Simulation summary

formula, space group, case, method, result, lab value
ordered Ge0.7Si0.3, "R3m, #160", -, PBEsol, lattice constant a 3.955 Å; lattice constant c 48.41 Å; density 4.502 g/cm³; mean distance to the nearest neighbour 2.405 Å, -
GaP (gallium phosphide), -, -, PBEsol, lattice constant a 5.435 Å; density 4.165 g/cm³; mean distance to the nearest neighbour 2.354 Å; shortest distance from Ga to its first shell of neighbours 2.354 Å; longest distance from Ga to its first shell of neighbours 2.354 Å, "a = 5.45 Å (zincblende, table headed low temperature), density = 4.138 g/cm³ (zinc blende)"
Fe-Ni compound Fe3Ni5, "Pmm2, #25", biaxially strained by -1% in the (001) plane, PBE, lattice constant a 2.483 Å; lattice constant b 6.982 Å; lattice constant c 5.114 Å; density 8.634 g/cm³; mean distance to the nearest neighbour 2.474 Å; shortest distance from Ni to its first shell of neighbours 2.461 Å, -
LiOsO3, R-3c, +1.5% biaxial strain in the (0001) plane, r2SCAN, lattice constant a 5.167 Å; lattice constant c 12.84 Å; density 8.230 g/cm³; mean distance to the nearest neighbour 1.941 Å; shortest distance from Li to its first shell of neighbours 1.940 Å; longest distance from Li to its first shell of neighbours 1.940 Å, "unstrained LiOsO3 (R-3c): a = 5.064, c = 13.211 Å (300 K, neutron powder diffraction)"
La2YTi3O9 (lanthanum yttrium titanium oxide), "P-3m1, #164", P = 6 GPa, PBE, lattice constant a 5.511 Å; lattice constant c 6.728 Å; density 6.139 g/cm³; mean distance to the nearest neighbour 2.098 Å; shortest distance from Ti to its first shell of neighbours 1.945 Å; longest distance from Ti to its first shell of neighbours 1.949 Å, -
Cs2Fe3HfF12, C2/m, -, PBE+U, lattice constant a 13.12 Å; lattice constant b 7.594 Å; lattice constant c 7.911 Å; β of the conventional cell 123.6 °, -
CoNi2Si6, I4/mmm, -, PBE, lattice constant a 3.819 Å; lattice constant c 16.19 Å; density 4.848 g/cm³; mean distance to the nearest neighbour 2.325 Å, -
HgNSbTi, "P3m1, #156", -, PBE, lattice constant a 4.356 Å; lattice constant c 5.954 Å; density 6.522 g/cm³; mean distance to the nearest neighbour 2.192 Å, -
ordered Mg0.75Zn0.25O, "Cmmm, #65", under uniaxial strain of +1% in the [100] direction, PBE, lattice constant a 6.095 Å; lattice constant b 8.501 Å; lattice constant c 3.023 Å; density 4.290 g/cm³; mean distance to the nearest neighbour 2.118 Å; shortest distance from Zn to its first shell of neighbours 2.147 Å, -
Ti2Al3C4, P63/mmc, -, PBE, lattice constant a 3.254 Å; lattice constant c 21.35 Å; density 3.812 g/cm³; mean distance to the nearest neighbour 2.047 Å, -
NbWS4 (niobium tungsten sulfide), "P-6m2, #187", biaxially strained by +4.5% in the (0001) plane, PBE+D3(BJ), lattice constant a 3.372 Å; lattice constant c 11.88 Å; density 5.747 g/cm³; mean distance to the nearest neighbour 2.471 Å; shortest distance from W to its first shell of neighbours 2.458 Å; longest distance from W to its first shell of neighbours 2.458 Å, -
Fe-Mn-Pd-Ni compound FeMnPdNi, "Pmmm, #47", -, PBE, lattice constant a 3.645 Å; lattice constant b 3.787 Å; lattice constant c 3.807 Å; density 8.718 g/cm³; mean distance to the nearest neighbour 2.628 Å; shortest distance from Mn to its first shell of neighbours 2.628 Å, -
beta-InSe, -, -, PBE+D3(BJ), lattice constant a 4.027 Å; lattice constant c 16.74 Å; density 5.476 g/cm³; mean distance to the nearest neighbour 2.658 Å, "a = 4, c = 16.62 Å (β, exfoliated flakes, X-ray diffraction), density = 5.55 g/cm³ (hexagonal)"
Ba2ZrSnO6 (barium zirconium tin oxide), "P4/mmm, #123", -, PBE, lattice constant a 5.939 Å; lattice constant c 4.231 Å; density 6.460 g/cm³; mean distance to the nearest neighbour 2.275 Å; shortest distance from Sn to its first shell of neighbours 2.094 Å; longest distance from Sn to its first shell of neighbours 2.115 Å, -
Sn2P (tin phosphide), "I4_1/amd, #141", biaxially strained by +0.75% in the (001) plane, PBEsol, lattice constant a 5.524 Å; lattice constant c 9.045 Å; density 6.460 g/cm³; mean distance to the nearest neighbour 2.739 Å; shortest distance from Sn to its first shell of neighbours 2.739 Å; longest distance from Sn to its first shell of neighbours 3.055 Å, -
GaAl2P3 (gallium aluminum phosphide), "P3m1, #156", -, PBEsol, lattice constant a 3.861 Å; lattice constant c 9.456 Å; density 2.946 g/cm³; mean distance to the nearest neighbour 2.363 Å, -
Au-Cu-Ag compound Au3Cu2Ag3, "P-4m2, #115", biaxially strained by -1.5% in the (001) plane, PBE, lattice constant a 3.979 Å; lattice constant c 8.246 Å; density 13.25 g/cm³; mean distance to the nearest neighbour 2.814 Å; shortest distance from Cu to its first shell of neighbours 2.814 Å; longest distance from Cu to its first shell of neighbours 2.875 Å, -
Bi2FeAlO6 (bismuth iron aluminum oxide), "R3, #146", under uniaxial strain of +3% in the [0001] direction, PBE, lattice constant a 5.525 Å; lattice constant c 14.27 Å; density 7.879 g/cm³; mean distance to the nearest neighbour 1.997 Å; shortest distance from Fe to its first shell of neighbours 1.948 Å; longest distance from Fe to its first shell of neighbours 2.249 Å, -
O6SiSnZn2, "R3, #146", -, PBE, lattice constant a 5.135 Å; lattice constant c 13.95 Å; density 5.841 g/cm³; mean distance to the nearest neighbour 1.892 Å; shortest distance from Si to its first shell of neighbours 1.795 Å; longest distance from Si to its first shell of neighbours 1.875 Å, -
TiSiC2, P3m1, -1% biaxial strain in the (0001) plane, LDA, lattice constant a 3.120 Å; lattice constant c 15.87 Å; density 3.722 g/cm³; mean distance to the nearest neighbour 1.911 Å; shortest distance from Ti to its first shell of neighbours 1.950 Å; longest distance from Ti to its first shell of neighbours 2.056 Å, -
InBiS2 (indium bismuth sulfide), "P-6m2, #187", P = 3 GPa, PBEsol, lattice constant a 3.673 Å; lattice constant c 8.733 Å; density 6.313 g/cm³; mean distance to the nearest neighbour 2.635 Å; shortest distance from Bi to its first shell of neighbours 2.765 Å; longest distance from Bi to its first shell of neighbours 2.765 Å, -
MoSSe, "P-6m2, #187", biaxially strained by +1% in the (0001) plane, PBE+D3(BJ), lattice constant a 3.243 Å; lattice constant c 12.35 Å; density 6.111 g/cm³; mean distance to the nearest neighbour 2.471 Å; shortest distance from Se to its first shell of neighbours 2.521 Å; longest distance from Se to its first shell of neighbours 2.521 Å, -
C2SiW, "Cm, #8", biaxially strained by -2.4% in the (001) plane, r2SCAN, lattice constant a 14.00 Å; lattice constant b 3.036 Å; lattice constant c 6.485 Å; density 8.721 g/cm³; mean distance to the nearest neighbour 1.887 Å; shortest distance from Si to its first shell of neighbours 1.824 Å, -
As2Ge2Te5, "P-3m1, #164", under uniaxial strain of -0.5% in the [11-20] direction, rev-vdW-DF2, lattice constant a 4.151 Å; lattice constant c 16.68 Å; density 6.247 g/cm³; mean distance to the nearest neighbour 2.912 Å; shortest distance from Ge to its first shell of neighbours 2.950 Å; longest distance from Ge to its first shell of neighbours 2.984 Å, "unstrained As2Ge2Te5 (trigonal, P-3m1): a = 4.084, c = 17.01 Å, density = 6.3 g/cm³ (X-ray density)"
W3MoSi8, P2/m, +1.6% uniaxial strain along [001], PBEsol, lattice constant a 4.506 Å; lattice constant b 4.520 Å; lattice constant c 7.961 Å; density 8.933 g/cm³; mean distance to the nearest neighbour 2.592 Å; shortest distance from W to its first shell of neighbours 2.604 Å, -
ordered In0.875Ga0.125, "Cmmm, #65", under uniaxial strain of +0.75% in the [100] direction, PBE, lattice constant a 6.519 Å; lattice constant b 9.753 Å; lattice constant c 6.664 Å; density 6.846 g/cm³; mean distance to the nearest neighbour 3.260 Å; shortest distance from In to its first shell of neighbours 3.260 Å, -
ZrCo6Ge6 (zirconium cobalt germanide), "P6/mmm, #191", -, PBE, lattice constant a 5.068 Å; lattice constant c 7.778 Å; density 8.451 g/cm³; mean distance to the nearest neighbour 2.458 Å; shortest distance from Ge to its first shell of neighbours 2.432 Å; longest distance from Ge to its first shell of neighbours 2.644 Å, "a = 5.061, c = 7.808 Å (single crystal, X-ray diffraction), density = 8.45 g/cm³"
In4S2SeTe, -, "two-dimensional structure, uniaxial ΔL/L0 = +1% along the in-plane direction orthogonal to a shortest lattice vector", r2SCAN, lattice constant a 4.029 Å; lattice constant b 7.023 Å; mean distance to the nearest neighbour 2.593 Å; height between the outermost atoms 5.577 Å; shortest distance from Te to its first shell of neighbours 2.812 Å; longest distance from Te to its first shell of neighbours 2.828 Å, -
AlB3N4, "Imm2, #44", P = 4.5 GPa, PBE+D3(BJ), lattice constant a 2.626 Å; lattice constant b 11.64 Å; lattice constant c 4.691 Å; density 2.673 g/cm³; mean distance to the nearest neighbour 1.494 Å; shortest distance from Al to its first shell of neighbours 1.655 Å, -
AuAg8In2Sb (gold silver indium antimonide), "Amm2, #38", -, PBE, lattice constant a 4.186 Å; lattice constant b 6.155 Å; lattice constant c 18.18 Å; density 10.01 g/cm³; mean distance to the nearest neighbour 2.931 Å; shortest distance from Sb to its first shell of neighbours 2.948 Å, -
YF3 (yttrium fluoride), "Pnma, #62", -, PBE, lattice constant a 6.203 Å; lattice constant b 6.921 Å; lattice constant c 4.790 Å; density 4.713 g/cm³; mean distance to the nearest neighbour 2.251 Å, "a = 6.353, b = 6.85, c = 4.393 Å (diffraction, on the paper's own axes), density = 5.069 g/cm³ (orthorhombic YF3 type, X-ray density, X-ray diffraction)"
ordered TiSi0.5Ge0.5, "C2/m, #12", biaxially strained by +1.2% in the (001) plane, PBE, lattice constant a 4.492 Å; lattice constant b 3.723 Å; lattice constant c 7.524 Å; density 5.214 g/cm³; mean distance to the nearest neighbour 2.620 Å; shortest distance from Ti to its first shell of neighbours 2.593 Å, -